Calculated properties

As measured, unstrained SnTe (rock salt, Fm-3m) has a zone-centre TO phonon of 3.2 meV (4 K). PBEsol gives tin telluride (No. 166) (lattice fixed to that of GeTe) (remark: without LO-TO splitting) a highest-frequency Γ mode without LO–TO splitting of 108 cm⁻¹.
PET-MAD-S 1.6+D3(BJ) (machine-learned potential) gives MgScSe2I (No. 119) (remark: without LO-TO splitting) a highest-frequency Γ mode without LO–TO splitting of 295 cm⁻¹.
SevenNet-l3i5 (machine-learned potential) gives Ti3AlN (titanium aluminum nitride) (No. 221) (ε_[110] = +1%, uniaxial) (remark: without LO-TO splitting) a highest-frequency Γ mode without LO–TO splitting of 510 cm⁻¹.
PBE predicts that CsRbCl2 (cesium rubidium chloride) (No. 123) (under biaxial strain of +2% in the (001) plane) (remark: without LO-TO splitting) has a highest-frequency Γ mode without LO–TO splitting of 138 cm⁻¹.
Measurements on CaC2 (I4/mmm) find a highest zone-centre phonon of 1858 cm⁻¹ (Raman). PET-OMAD-S (machine-learned potential) predicts that calcium carbide (No. 139) (remark: without LO-TO splitting) has a highest-frequency Γ mode without LO–TO splitting of 1856 cm⁻¹.
rVV10 predicts that CuH4VO4 (No. 2) (remark: without LO-TO splitting) has a highest-frequency Γ mode without LO–TO splitting of 3486 cm⁻¹.
PET-OMAD-S (machine-learned potential) predicts that Pb2SSe (No. 166) (under biaxial strain of +1% in the (11-20) plane) (remark: without LO-TO splitting) has a highest-frequency Γ mode without LO–TO splitting of 177 cm⁻¹.
r2SCAN gives Pb2YNbO6 (lead yttrium niobium oxide) (No. 225) (lattice fixed to that of Ba2YNbO6) (remark: without LO-TO splitting) a highest-frequency Γ mode without LO–TO splitting of 808 cm⁻¹.
SevenNet-l3i5 (machine-learned potential) predicts that AgTlSe2 (I-4m2) (remark: doubtful: it relaxed to a cell whose proportions differ from the given one's by over 8%; without LO-TO splitting) has a highest-frequency Γ mode without LO–TO splitting of 156 cm⁻¹.
LDA predicts that W2MoSi6 (tungsten molybdenum silicide) (No. 21) (under biaxial strain of -1.2% in the (010) plane) (remark: without LO-TO splitting) has a highest-frequency Γ mode without LO–TO splitting of 443 cm⁻¹.
Measurements on unstrained Si (Fd-3m) find a highest zone-centre phonon of 520.9 cm⁻¹ (Raman). EDIP (force field) predicts that BC8 silicon (+3% (001) biaxial strain, out-of-plane dimension fixed) (remark: without LO-TO splitting) has a highest-frequency Γ mode without LO–TO splitting of 577 cm⁻¹.
PET-OMAD-S (machine-learned potential) predicts that Pb3ZrTi2O9 (Cmm2) (at 5 GPa) (remark: without LO-TO splitting) has a highest-frequency Γ mode without LO–TO splitting of 769 cm⁻¹.
Experimentally, CaF2 (Fm-3m) has a highest zone-centre phonon of 320 cm⁻¹ (fluorite, Raman spectroscopy). revPBE predicts that CaF2 (Fm-3m) (remark: without LO-TO splitting) has a highest-frequency Γ mode without LO–TO splitting of 293 cm⁻¹.
GFN1-xTB (tight binding) gives Ge3Si (No. 160) (under biaxial strain of -3% in the (10-10) plane) (remark: without LO-TO splitting) a highest-frequency Γ mode without LO–TO splitting of 345 cm⁻¹.
PET-OMat-S (machine-learned potential) gives MgCdCu2O4 (magnesium cadmium copper oxide) (No. 6) (remark: without LO-TO splitting) a highest-frequency Γ mode without LO–TO splitting of 516 cm⁻¹.
PBEsol gives rocksalt niobium nitride (remark: without LO-TO splitting) a highest-frequency Γ mode without LO–TO splitting of 404 cm⁻¹.
SevenNet-l3i5 (machine-learned potential) predicts that Mg4ScNbO8 (magnesium scandium niobium oxide) (No. 82) (remark: without LO-TO splitting) has a highest-frequency Γ mode without LO–TO splitting of 814 cm⁻¹.
PET-MAD-S 1.6 (machine-learned potential) predicts that Na6CTe (No. 187) (remark: without LO-TO splitting) has a highest-frequency Γ mode without LO–TO splitting of 342 cm⁻¹.
Stillinger-Weber (force field) predicts that Cd3S2Te (No. 156) (under biaxial strain of -3% in the (0001) plane) (remark: without LO-TO splitting) has a highest-frequency Γ mode without LO–TO splitting of 376 cm⁻¹.
Experiment gives CsCl (Pm-3m) a highest zone-centre phonon of 101 cm⁻¹ (film, far-infrared transmission). r2SCAN predicts that rock-salt CsCl (Fm-3m) (remark: without LO-TO splitting) has a highest-frequency Γ mode without LO–TO splitting of 102 cm⁻¹.
PET-OMAD-S (machine-learned potential) predicts that Sc3C2I (P-3m1) (remark: without LO-TO splitting) has a highest-frequency Γ mode without LO–TO splitting of 566 cm⁻¹.
SevenNet-0 (machine-learned potential) predicts that PbCuTiO4 (lead copper titanium oxide) (No. 107) (remark: without LO-TO splitting) has a highest-frequency Γ mode without LO–TO splitting of 640 cm⁻¹.
r2SCAN gives GaIn3Sb4 (gallium indium antimonide) (No. 38) (remark: without LO-TO splitting) a highest-frequency Γ mode without LO–TO splitting of 193 cm⁻¹.
PET-OMat-S (machine-learned potential) gives LuGaPAs (No. 25) (under biaxial strain of -0.8% in the (010) plane) (remark: without LO-TO splitting) a highest-frequency Γ mode without LO–TO splitting of 301 cm⁻¹.